DFT results

According to HSEsol, SnPbGe<sub>2</sub>Se<sub>2</sub>S<sub>2</sub> in P1, No. 1 has a calculated bandgap energy of 0.00 eV.

At the HSE06 hybrid DFT level, the (010) facet of SnGeSeTe in Cm, No. 8 (film 10.4 angstroms in thickness) shows a calculated bandgap energy of 0.83 eV.

According to PBE0@PBE, LiZnP in F-43m has a calculated bandgap energy of 2.60 eV. When it is measured, the band gap is 2.04 eV (half-Heusler).

At the WC level, the (10-11) facet of hexagonal close-packed yttrium (film 5.4 angstroms in thickness) shows a calculated bandgap energy of 0.00 eV. In experiments on bulk Y (α, P63/mmc), the band gap is 0 eV (a metal, no gap).

According to HSE06@PBE, the (10-10) facet of PbCdSSe in P6<sub>3</sub>mc, No. 186 (film 7.1 angstroms in thickness) has a calculated bandgap energy of 2.30 eV.

According to DFT (PBEsol), a thin film exposing the (0001) face of WSi<sub>2</sub> (tungsten silicide) (thickness of about 9 Å, with substitution of the outermost W by Ta) has a calculated bandgap energy of 0.00 eV.

According to DFT (PBE), YF<sub>3</sub> (yttrium trifluoride) in Pnma, No. 62 has a calculated bandgap energy of 7.67 eV.

At the HSEsol level, ordered Mg<sub>0.5</sub>Zn<sub>0.5</sub>Se in R-3m, No. 166 shows a calculated bandgap energy of 1.17 eV.

At the DFT (PBE) level, BaNi2P2 in I4/mmm shows a calculated bandgap energy of 0.00 eV. In experiments on it, the band gap is 0 eV (a metal, no gap).

At the LAK level, the (110) facet of ordered Sr<sub>0.5</sub>Ca<sub>0.5</sub>Te in P4/mmm, No. 123 (film 19.4 angstroms in thickness) shows a calculated bandgap energy of 2.28 eV.

According to B3LYP, SeS11 in C2 has a calculated bandgap energy of 3.03 eV.

According to r2SCAN meta-GGA, the (11-20) surface of In2CS in R3m (5.8 Å film) has a calculated bandgap energy of 0.59 eV.

At the HSE06@PBE level, the (010) facet of wolframite indium orthotantalate in P2/c, No. 13 (film 11.6 angstroms in thickness) shows a calculated bandgap energy of 4.80 eV.

At the HSE06@PBE level, Sb2O5 in Cmcm shows a calculated bandgap energy of 1.89 eV. When Sb2O5 (phase not stated) is measured, the band gap is 3.0 eV (anodic passive film on the metal).

At the HSE06 hybrid DFT level, W<sub>2</sub>Mo<sub>2</sub>S<sub>2</sub>Te<sub>5</sub>Se in Pm, No. 6 shows a calculated bandgap energy of 1.05 eV.

According to DFT (PBE), the (11-20) facet of hexagonal diamond elemental silicon in P6<sub>3</sub>/mmc, No. 194 (7.7 Å layer with hydrogen surface passivation) has a calculated bandgap energy of 1.69 eV. Experimentally, bulk Si (4-layer polytype, P63/mmc) has a band gap of 1.2 eV (optical transmission).

According to DFT-LDA, Mg<sub>5</sub>Cd<sub>2</sub>Se<sub>7</sub> in Immm, No. 71 has a calculated bandgap energy of 0.21 eV.

According to HSE06@PBE, the (11-20) facet of hexagonal gallium(III) phosphide (film 3.9 angstroms in thickness) has a calculated bandgap energy of 2.75 eV. When GaP (P63mc) is measured, the band gap is 2.19 eV (nanostructure, film, 10 K, photoluminescence excitation).

At the DFT-LDA level, a nanosheet of ZrTaS<sub>2</sub>Se<sub>2</sub> in Pm, No. 6 (2L) shows a calculated bandgap energy of 0.00 eV.

At the r2SCAN meta-GGA level, YAuTi2O6 in Pmn21 shows a calculated bandgap energy of 1.48 eV.

At the DFT (PBE) level, ordered Sc<sub>0.75</sub>Al<sub>0.25</sub>N in C2/m, No. 12 shows a calculated bandgap energy of 0.24 eV.

According to revPBE, a nanosheet of Mn<sub>2</sub>NiPtCl<sub>8</sub> (remark: not the ground state) has a calculated bandgap energy of 0.30 eV.

According to DFT (PBEsol), the (010) surface of SnSi3 in Fmm2 (19.3 Å film, hydrogen-capped) has a calculated bandgap energy of 0.34 eV.

According to rVV10, AlGa<sub>2</sub>N<sub>3</sub> in Fmm2, No. 42 has a calculated bandgap energy of 0.96 eV. In the lab, AlGa2N3 (alloy, P63mc) shows a band gap of 4.09 eV (film, photoluminescence peak).